AuGaBr4 (gold gallium bromide), two-dimensional structure; PBE (remark: doubtful); hole effective mass (harmonic mean over directions): 1.971 m0
HoAs (Fm-3m), +3% biaxial strain in the (110) plane; PET-OMat-S (machine-learned potential) (remark: not the ground state); energy relative to the unstrained structure: 19.68 meV/atom; mean in-plane stress σ∥ (positive = tensile): 4.187 GPa
ordered Sn0.5Ge0.5 (I-4m2, tetragonal); r²SCAN; unit cell dimension a: 4.327 angstrom; c-axis lattice parameter: 18.49 angstrom; mass per unit volume: 5.506 g/cm^3; nearest-neighbor distance averaged over all atoms: 2.620 angstrom; shortest Ge–X distance (X in the first shell): 2.545 angstrom; distance from germanium to the furthest atom in its first coordination sphere: 2.653 angstrom
HfZrCl8 (P2), +2% biaxial strain in the (100) plane; PBE+D3(BJ) (remark: doubtful); hole effective mass (harmonic mean over directions): 2.139 m0
TiTaCN (R3m, rhombohedral); MACE-MPA-0 (machine-learned potential); formation energy per atom: -1.14 eV per atom
GeSi2O6 (C222, orthorhombic), at 3 GPa; r²SCANh; theoretical energy gap: 6.05 eV
Ga3AlB2N6 (Amm2), at 2 GPa; rev-vdW-DF2; distance from aluminum to the furthest atom in its first coordination sphere: 1.789 angstrom; volumetric change: -5.637 %
WMoN (tungsten molybdenum nitride) (Imma, orthorhombic), [100], [001] shear strain component = +1.5%; PBEsol; electronic density of states near the Fermi level (within about 0.2 eV): 0.499 states/eV per atom; energy relative to the unstrained structure: 1.147 meV/atom; shear stress τ: 2.040 GPa
ordered Hf0.25Zr0.75S2 (Amm2, orthorhombic); SevenNet-0 (machine-learned potential); V/N: 20.7 Å3/atom
Ni3TeO6 (R3, rhombohedral), (0001)-plane biaxial strain: -1%; r²SCAN; magnetic moment: 0.20 μ_B/atom
Hf2ZrTiN4 (hafnium zirconium titanium nitride) (Cm, monoclinic), (001)-plane biaxial strain: +0.8%; PBE; V/N: 11.5 Å3/atom
VSi2C2Sn (P3m1); PET-OMat-S (machine-learned potential); formation energy per atom: 0.24 eV per atom
Ti-Nb-Ru-Al compound TiNbRu4Al2 (R-3m, rhombohedral), (0001)-plane biaxial strain: +1%; LDA; electronic density of states near the Fermi level (within about 0.2 eV): 0.556 states/eV per atom
2H-WSe2, uniaxially strained by +3% along [11-20], zero transverse strain; LAK; theoretical minimum direct energy gap: 1.581 eV; vs experiment: unstrained WSe2 (P63/mmc): smallest direct gap 1.62 eV (spectroscopic ellipsometry)
In2GeHfO7 (Cm, monoclinic); PBEsol (remark: doubtful); hole effective mass (harmonic mean over directions): 3.464 m0
Sc2GaAlS6 (R3), -1% uniaxial strain along [0001]; PET-OMAD-S+D3(BJ) (machine-learned potential); energy relative to the unstrained structure: 0.439 meV/atom; σ (uniaxial, tension positive): -0.770 GPa